Simulation summary

| Compound | Symmetry | Case | Functional | Remark | Calculated lowest direct bandgap [eV] | experiment |
|---|---|---|---|---|---|---|
| MgZnO₂ | #115 | pressure: 10 GPa | DFT-LDA | - | 2.068 | MgZnO2 (alloy, P63mc): band gap 4.5 eV (film) |
| tetragonal barium titanate | - | - | GW (G0W0 from LDA) | - | 3.972 | smallest direct gap 3.05 eV (tetragonal, single crystal, 298 K, from k^2 extrapolation, optical absorption edge) |
| PbCd3Se4 | Cm | +1.2% biaxial strain in the (100) plane | DFT-LDA | - | 1.327 | - |
| tin dioxide (SnO₂) | #137 | - | GW (G0W0 from LDA) | - | 1.649 | SnO2 (P42/mnm): band gap 3.5 eV (n-type electrode) |
| In₄GaAs₅ | #44 | - | HSE06 hybrid DFT | - | 0.494 | Ga0.2In0.8As (alloy, F-43m): band gap 0.51 eV (film, 300 K, direct; epitaxial single crystal on (100) GaAs, n = 1e17-1e18 cm-3, electroreflectance) |
| Sc₅AlN₆ | #12 | +1% uniaxial deformation along [100] | DFT (PBEsol) | doubtful: the gap is so narrow that the bands may be crossed or inverted | 0.606 | - |
| Mg3CdZn2O6 | Cm | +2% biaxial strain in the (001) plane, other dimensions held | PBE0@PBE | - | 3.551 | - |
| ScSnSbS₄ | - | two-dimensional (2D) nanosheet | DFT (PBE) | - | 1.087 | - |